According to N12-SX, the (010) facet of magnesium zinc oxide Mg2ZnO3 (Cmmm, No. 65) (thickness t = 19.1 Å) has an EA of 1.8 eV.
According to HSEsol, Ta2CN (P-6m2) has a density of electronic states g(E) within roughly 0.4 eV on either side of the Fermi level of 0.403 states/eV per atom.
At the DFT-PBEsol level, the (10-11) facet of Ag-In compound Ag7In6 (R-3m, No. 166) (thickness t = 9.6 Å) shows a density of electronic states g(E) within roughly 0.2 eV on either side of the Fermi level of 0.345 states/eV per atom.
According to DFT-HSE06, a neutral vacant Ir site in iridium palladium silicide Ir2PdSi2 (P4/mbm, No. 127) (40-atom supercell, referenced to the pure elements) (remark: doubtful: it includes the strain energy of another functional's geometry) has an energy of formation of 1.5 eV.
At the r2SCAN+rVV10 level, the (001) facet of zirconium nickel germanide ZrNiGe (P4/nmm, No. 129) (thickness t = 12.8 Å) shows a vacuum work function of 3.1 eV.
At the DFT-HSE06 level, a neutral vacant Sn site in Ta-Sn compound Ta3Sn (P4/mmm, No. 123) (supercell of 32 atoms, under tantalum-rich conditions) (remark: doubtful: it includes the strain energy of another functional's geometry) shows an energy of formation of 3.1 eV.
According to DFT-HSE06, the Sr-Ir-Zn compound Sr2IrZn (R3m, No. 160) (remark: doubtful: it includes the strain energy of another functional's geometry) has a formation energy of -0.3 eV atom⁻¹.
According to PBEsol+DMFT, a neutral vacant O site in lead palladium oxide PbPdO2 (Imma, No. 74) (supercell of 32 atoms) has a maximum PM-phase persistent d-shell moment of 0.061 Bohr magnetons and a largest instantaneous d-shell magnetic moment of 0.905 Bohr magnetons.
At the MS1 level, a substitutional Zr impurity at the vanadium site (site 1 of 2) in monoclinic InVO4 (C2/m, No. 12) (1/4 substitution) shows a total spin moment per cell of 1 Bohr magnetons and a maximum spin magnetic moment on a single atom of 0.438 Bohr magnetons.
According to TM, the Au-Ag-In compound Au2Ag8In (C2/m, No. 12) (remark: doubtful: it includes the strain energy of another functional's geometry) has a formation energy of -0.1 eV atom⁻¹.
According to SCAN, the (001) facet of beta-PbO2 (thickness t = 6.8 Å) has a theoretical Eg (direct) of 0.242 eV.
According to DFT-r2SCAN, the (100) facet of vanadium tungsten silicide V2WSi2 (P4/mbm, No. 127) (thickness t = 19.3 Å) has a density of electronic states g(E) within roughly 0.2 eV on either side of the Fermi level of 0.687 states/eV per atom.
At the DFT-PBEsol level, the (100) surface of In3BiTe4 (I4/mmm) (9.4 Å film) shows a vacuum work function of 4.3 eV.
At the DFT-r2SCAN level, the Mo-Al compound MoAl4 (Cm, No. 8) shows a mean interatomic distance between molybdenum and its 10 nearest neighbouring atoms of 2.696 Å.
According to DFT-r2SCAN, a neutral Cu vacancy (site 2 of 7) in Cu14ZnGe (Amm2) (48-atom cell, from the pure elements) has an energy of formation of 1.2 eV.
According to DFT-r2SCAN, a substitutional Al impurity at the Zn site in cadmium zinc sulfide Cd2ZnS3 (P6_3mc, No. 186) (1/6 substitution) has a ΔE_sub of 0.6 eV.
At the TASK level, a 2D sheet of magnesium vanadium bromide Mg2VBr6 (C2/m, No. 12) (number of layers: 2) shows a magnetic moment of 0.3 μB/atom.
At the HISS level, the (010) surface of RbKC2 (Pnma) (14.3 Å film) shows a theoretical Eg (direct) of 4.109 eV.
According to DFT-HSE06, a substitutional Ca impurity at the W site in orthorhombic WP2 (1/12 substitution) (remark: doubtful: it includes the strain energy of another functional's geometry) has a ΔE_sub of 2.1 eV.
At the DFT-PBEsol level, CuInSeS (Cc, No. 9) (remark: doubtful: the gap is so narrow that the bands may be crossed or inverted) shows a theoretical energy gap of 0.0 eV. Measurements on CuInSeS (I-42d) find a band gap of 1.25 eV (powder, diffuse reflectance).
According to DFT-PBEsol, the (100) facet of magnesium lutetium germanide MgLu2Ge2 (P4/mbm, No. 127) (thickness t = 14.1 Å) has a surface energy σ of 1.5 J m⁻².
At the DFT-PBEsol level, Hg3S2Se (P3m1, No. 156) shows a single-crystal elastic constant C44 of 12.88 GPa, a ν (Hill average) of 0.379, a longitudinal wave speed cL in a polycrystal of 3.139 km s⁻¹, a transverse sound velocity vt of the polycrystalline aggregate of 1.384 km s⁻¹ and a ΘD (elastic) of 156.0 K.
According to N12, the hafnium silicide Hf2Si (I4/mcm, No. 140) has a density of electronic states g(E) within roughly 0.4 eV on either side of the Fermi level of 0.491 states/eV per atom.
At the DD-RSH-CAM level, a substitutional Cl impurity at the Se site (site 3 of 7) in InGa7TeSe7 (P3m1, No. 156) (1/21 substitution) shows a theoretical ε(lowest unoccupied) − ε(highest occupied) of 0.000 eV and a maximum spin magnetic moment on a single atom of 0.073 Bohr magnetons.
According to SevenNet-0 (machine-learned potential), a neutral O interstitial in MgAgSe2O6 (C2/m) (30-atom cell, from the pure elements) has an energy of formation of -0.2 eV.
According to DFT-PBEsol, the (010) facet of ruthenium platinum oxide RuPtO4 (P2_1/c, No. 14) (thickness t = 6.7 Å) has a vacuum work function of 6.2 eV.
At the DFT-PBEsol level, a neutral Al-on-As antisite (site 1 of 3) in Ga2Al4As3Sb3 (Pm) (24-atom cell) shows a theoretical ε(lowest unoccupied) − ε(highest occupied) of 0.000 eV.
At the HSEsol level, the (010) surface of NiCu4Al2 (Cm) (3.6 Å film) shows a vacuum work function of 4.4 eV.
At the LAK level, P substituting for Te (site 1 of 4) in Ge4STe3 (Cm) (1 in 12) (remark: doubtful: it includes the strain energy of another functional's geometry) shows a ΔE_sub of 0.7 eV.
At the DFT-HSE06 level, the (110) facet of vanadium gallium carbide V3GaC (Cmcm, No. 63) (thickness t = 8.5 Å) (remark: doubtful: it includes the strain energy of another functional's geometry) shows a surface energy σ of 3.0 J m⁻².
At the GLLB-SC level, MgZnHfO4 (Imma) shows a theoretical largest energy gap near the Fermi level of 5.908 eV and a theoretical ε(lowest unoccupied) − ε(highest occupied) of 5.908 eV.
According to DFT-PBEsol, LaPd6Sb (P4/mmm) has a volume of 17 Å3/atom.